Calculated properties

ZrHf2S2Se4 (C2)
functional: rVV10
remark: without LO-TO splitting
highest zone-center phonon: 290 cm-1

Al₃PAsSb (Cm, monoclinic), under an applied pressure of 1 GPa
functional: DD-RSH-CAM
calculated band gap: 1.5 eV

Na₃MnH₆ (R3̄, rhombohedral), -1.2% (112̄0) biaxial strain
functional: CHGNet 0.3.0 (machine-learned potential)
volume: 10 Å³/atom

V₂CO (I4₁/amd, tetragonal)
functional: DFT-PBEsol
lowest optical phonon at the zone centre (negative if imaginary): -52.24 cm⁻¹

Li₂TeBr₆ (R3̄, rhombohedral)
functional: optB88-vdW
volume: 28 Å³/atom

Sr₂BN₂Cl (R3̄m, rhombohedral)
functional: BEEF-vdW
remark: doubtful
hole mass (harmonic mean over directions): 4.142 m_e

Ba₂CuAgCd₂S₅ (Cm, monoclinic)
functional: evGW0@PBEsol
calculated band gap: 1.8 eV

SnZnS2 (C2)
functional: B1WC
calculated smallest direct gap: 2.106 eV

Sr₂MgO₂ClBr (I4mm, tetragonal)
functional: MACE-MPA-0 (machine-learned potential)
shear modulus (Hill average): 30.03 GPa
Young's modulus (Hill average): 72.46 GPa
elastic constant C11: 118.9 GPa
elastic constant C12: 51.07 GPa
elastic constant C13: 18.58 GPa
elastic constant C33: 35.85 GPa

GaScIn₂N₄ (Cm, monoclinic)
functional: DFT-r2SCAN
formation energy: -0.5 eV/atom

LiIrSe₂ (R3̄m, rhombohedral), keeping the LiIrS₂ lattice
functional: DFT-PBEsol
remark: doubtful
mean electronic relative permittivity: 16.13
long-wavelength refractive index (mean over directions): 4.017

Ba₂BiNbO₆ (C2/m, monoclinic), uniaxially strained by +1.6% along [001]
functional: r2SCAN+D3(BJ)
lowest optical phonon at the zone centre (negative if imaginary): 33.26 cm⁻¹
mean electronic relative permittivity: 5.490
long-wavelength refractive index (mean over directions): 2.343

Co₄CuAgAl₂ (Cmmm, orthorhombic)
functional: DFT-r2SCAN
remark: without LO-TO splitting
highest zone-center phonon: 343 cm-1

MgF₂ (Pa3̄, cubic)
functional: DFT-r2SCAN
transverse speed of sound in a polycrystal: 4.342 km/s
elastic Debye temperature: 669.6 K
observed: MgF2 (rutile, P42/mnm): transverse speed of sound 4.14 km/s (polycrystal); MgF2 (tetragonal, P42/mnm): Debye temperature 535 K (single crystal)

inverse spinel Mg₂SnO₄ (Imma, orthorhombic)
functional: TASK
calculated band gap: 4.7 eV

TiNi₂Ge (P6₃/mmc, hexagonal)
functional: DFT-r2SCAN
density of states within about 0.2 eV of the Fermi level: 0.686 states/eV per atom

HfV₂S₄Se₂ (P3̄m1, trigonal), keeping the HfZr₂S₄Se₂ lattice
functional: HISS
largest spin moment on one atom: 1.850 μB

HfW₃ (P4/mmm, tetragonal)
functional: DFT-PBEsol
resistivity at 300 K: 7 μΩ cm

Ni2AgSn (Cmcm)
functional: DFT-PBEsol
lowest optical phonon at the zone centre (negative if imaginary): 53.05 cm⁻¹
electron-phonon coupling constant λ: 0.310
electrons' mean free path at 300 K: 8.306 nm

LuAlCO (R3̄m, rhombohedral)
functional: DFT-PBEsol
electron effective mass: 0.35 m_e

GaAl₃N₄ (C2/m, monoclinic), under an applied pressure of 8 GPa
functional: HSE06+BSE
refractive index at 589 nm with excitons: 2.363

K₂CdSnS₄ (I4̄2m, tetragonal)
functional: DFT-r2SCAN
remark: without LO-TO splitting
highest zone-center phonon: 355 cm-1

SiO₂ (P1, triclinic)
functional: DFT-r2SCAN
volume: 17 Å³/atom
observed: volume 14.74 Å³/atom (diffraction)

Pb₂FeNbO₆ (Fm3̄m, cubic)
functional: DFT-PBEsol
remark: not the ground state; doubtful: two programs disagree under PBEsol
magnetic moment: 0.5 μB/atom